DFT (r2SCAN) predicts that Si(Sb) (next to 1 Ga and 3 In) in In3Ga2AlSb6 (Pm, #6) (1/12 substitution) has a theoretical width of the largest electronic gap close to E_F of 0.344 eV and a theoretical energy of the lowest unoccupied state relative to the highest occupied state of 0.000 eV.
Measurements on undoped NiAl2O4 (spinel, Fd-3m) find an optical gap of 3.34 eV (ceramic, 298 K, UV-Vis absorption). SCAN+rVV10 predicts that a neutral Ni-on-Al antisite (6-fold site) in NiAl2O4 (Imma) (28-atom cell) has a theoretical width of the largest electronic gap close to E_F of 2.359 eV and a theoretical energy of the lowest unoccupied state relative to the highest occupied state of 0.000 eV.
HSEsol gives I(Br) (site 2 of 3) in a sheet of AuAlClBr3 (1/18 substitution) a theoretical width of the largest electronic gap close to E_F of 4.431 eV and a theoretical energy of the lowest unoccupied state relative to the highest occupied state of 4.431 eV.
Measurements on undoped Al2SiO5 (andalusite, Pnnm) find a band gap of 9.2 eV (300 K, normal-incidence specular reflectance). HISS predicts that Ni(Al) (6-fold site) in Al2SiO5 (Pnnm, #58) (1/8 substitution) has a theoretical width of the largest electronic gap close to E_F of 3.850 eV, a theoretical energy of the lowest unoccupied state relative to the highest occupied state of 3.850 eV, a total spin magnetic moment of the cell of 1 μB and a highest spin moment of any atom of 0.926 μB.
When MoO3 (orthorhombic alpha-MoO3, Pnma) is measured, the band gap is 3.2 eV. DFT-LDA predicts that beta′-MoO3 (P21/c, #14) has a theoretical width of the largest electronic gap close to E_F of 1.602 eV and a theoretical energy of the lowest unoccupied state relative to the highest occupied state of 1.602 eV.
hybrid DFT (HSE06) gives RbZnI3 (C2/m, #12) a theoretical width of the largest electronic gap close to E_F of 4.136 eV and a theoretical energy of the lowest unoccupied state relative to the highest occupied state of 4.136 eV.
HSE06+D3(BJ) gives neutral S(i) in In7GaSe6S2 (P3m1, #156) (48-site supercell) a theoretical width of the largest electronic gap close to E_F of 1.412 eV and a theoretical energy of the lowest unoccupied state relative to the highest occupied state of 1.412 eV.
HISS gives neutral I(Mg) in Mg2VI6 (P-31m, #162) (27-site supercell) (remark: doubtful) a theoretical width of the largest electronic gap close to E_F of 1.946 eV and a total spin magnetic moment of the cell of 12 μB.